CuPt-ordered In2AsSb (space group R3m) by DFT (LDA) -> atomic volume 30.7 Å^3/atom
bismoclite (bismuth oxychloride), uniaxial strain ∥ [001]: -2% by MACE-MPA-0+D3(BJ) (machine-learned potential) -> atomic volume 18.4 Å^3/atom; vs measured: unstrained BiOCl (P4/nmm): volume 18.52 Å³/atom (diffraction)
rhombohedral ZnGeN2 (zinc germanium nitride) (space group #160), uniaxial strain ∥ [0001]: -2% by MACE-MPA-0+D3(BJ) (machine-learned potential) -> atomic volume 11.7 Å^3/atom; vs measured: unstrained ZnGeN2 (Pna21): volume 11.40 Å³/atom (diffraction)
Pb2ZrTiO6 (space group Amm2) by DFT-PBE -> atomic volume 14.1 Å^3/atom
tetragonal MoOS (space group #129) by r2SCAN+D3(BJ)-ATM+SOC -> atomic volume 13.9 Å^3/atom
monoclinic Pt7PdGeSi7 (space group #6), uniaxial strain ∥ [001]: +1.5% by DFT-r2SCAN -> atomic volume 15.3 Å^3/atom
CuAl7 (space group C2/m), -3.6% biaxial strain in the (001) plane by PET-OMat-S (machine-learned potential) -> atomic volume 15.2 Å^3/atom
monoclinic InGaO3 (space group C2/m), +3% biaxial strain in the (010) plane by DFT-PBEsol -> atomic volume 12.9 Å^3/atom; vs measured: unstrained InGaO3 (P63/mmc): volume 11.42 Å³/atom (diffraction)
W2Se3S (space group Cm), +3% biaxial strain in the (100) plane by PET-OMat-S+D3(BJ) (machine-learned potential) -> atomic volume 20.2 Å^3/atom
TaNbC2 (space group P4/mmm), +1% biaxial strain in the (110) plane by DFT-PBEsol -> atomic volume 11.2 Å^3/atom
tetragonal Ba2HfTiO6 (space group #123) by DFT-r2SCAN (remark: doubtful: the cells may differ in a second way, such as a distortion that only some of them made, so their differences needn't come from the stated change) -> atomic volume 13.6 Å^3/atom
hexagonal TmEuCo12As7 (space group #174) by PBE+U -> atomic volume 13.6 Å^3/atom
cubic tungsten trioxide by DFT-PBE -> atomic volume 13.9 Å^3/atom; vs measured: WO3 (P21/c): volume 13.24 Å³/atom (diffraction)
TiO2 (space group Fd-3m) by RPBE -> atomic volume 25.2 Å^3/atom; vs measured: TiO2 (P42/mnm): volume 10.40 Å³/atom (diffraction)
rhombohedral Sc2GaAlS6 (space group #146), uniaxial strain ∥ [0001]: -1% by PET-OMAD-S+D3(BJ) (machine-learned potential) -> atomic volume 18.5 Å^3/atom
MnPdNi2 (space group R3m) by DFT-PBEsol (remark: not the ground state) -> atomic volume 11.8 Å^3/atom
4H-silicon carbide, -2.4% (0001) biaxial strain by GFN1-xTB (tight binding) -> atomic volume 10.9 Å^3/atom; vs measured: unstrained SiC (R3m): volume 10.35 Å³/atom (diffraction)
orthorhombic RuCo2NiSi8 (space group #47) by DFT-r2SCAN -> atomic volume 13.2 Å^3/atom
MgMnF4 (space group Cmmm) by DFT-PBE -> atomic volume 12.4 Å^3/atom
Pb3GeSn2 (space group Imm2), +3% biaxial strain in the (010) plane by DFT-PBE -> atomic volume 39.9 Å^3/atom
hexagonal germanium dioxide by DFT-PBE -> atomic volume 14.3 Å^3/atom; vs measured: volume 13.53 Å³/atom (diffraction)
trigonal In2GaAlN4 (space group #156), ordering with P3m1 symmetry, 30% of pairs unlike by DFT-PBE -> atomic volume 13.6 Å^3/atom
PtS2 (space group P-3m1) by MACE-MPA-0+D3(BJ) (machine-learned potential) (remark: doubtful: it relaxed to a cell whose proportions differ from the given one's by over 8%) -> atomic volume 18.3 Å^3/atom; vs measured: volume 18.26 Å³/atom (diffraction)
cubic HfTa3C4 (space group #221) by PET-OMAD-S (machine-learned potential) -> atomic volume 11.2 Å^3/atom